First-principles data

Li2CuSb (#216), (001) in-plane biaxial strain of -1%; PET-MAD-S 1.6+D3(BJ) (machine-learned potential); volume: 14.8 Å³/atom
InLi3Se2 (Cmme), at 0.5 GPa; PBEsol; volume: 24.0 Å³/atom
Ag4TiSe2S2 (#113); PBEsol; volume: 22.2 Å³/atom
Hf4CN3 (#166), uniaxial [0001] strain of +2%; PBEsol; volume: 11.7 Å³/atom
ordered Cd0.5Zn0.5S (#156); PET-OMat-S (machine-learned potential); volume: 23.1 Å³/atom
o-hafnium dioxide (#29); PBE (remark: doubtful); volume: 11.3 Å³/atom; vs lab value: HfO2 (P21/c): volume = 11.53 Å³/atom (diffraction)
RbCdGeAs2 (#2); PET-MAD-S 1.6 (machine-learned potential); volume: 28.0 Å³/atom; vs lab value: volume = 27.30 Å³/atom (173 K, diffraction)
ordered Ge1.5Si1.5N4 (#146), uniaxial [0001] strain of -3.6%; MACE-MPA-0 (machine-learned potential); volume: 10.5 Å³/atom
Sc2Ge2Te5 (#164); optB88-vdW; volume: 29.4 Å³/atom
RbLiTa2O6 (P4/mmm); PBE; volume: 12.9 Å³/atom
MgAl (P2/m), +1% uniaxial strain along [001]; SevenNet-0 (machine-learned potential); volume: 19.8 Å³/atom
titania-II (#60); PBE; volume: 10.5 Å³/atom; vs lab value: TiO2 (P42/mnm): volume = 10.41 Å³/atom (diffraction)